DFT results

Al2Mg3S5Se in No. 146 was studied in AK13, where its mean electron effective mass equals 1.37 m_e.

AgInTe2 in P3m1 was studied in MACE-MPA-0 (machine-learned potential), where its volume equals 35.2 Å³/atom. Experimentally, AgInTe2 (I-42d) has a volume of 33.02 Å³/atom (diffraction).